HSE06 gives SiGe (space group No. 44) a calculated smallest direct gap of 0.989 eV.
HSE06@PBE predicts that the (001) surface of rock-salt RbCl (space group Fm-3m) (13.4 Å film) has a calculated smallest direct gap of 6.014 eV. Experiment gives bulk RbCl (rock salt, Fm-3m) a band gap of 8.5 eV (mostly low-temperature values).
HSE06@PBE predicts that the YInB₂N₄ (010) surface (space group No. 8) (5.8 Å thin film) has a calculated smallest direct gap of 1.922 eV.
HSE06@PBE predicts that wurtzite AlAs (space group No. 186) has a calculated smallest direct gap of 2.487 eV. Measurements on AlAs (zinc blende, F-43m) find a smallest direct gap of 2.9 eV (photoresponse of surface barrier contact).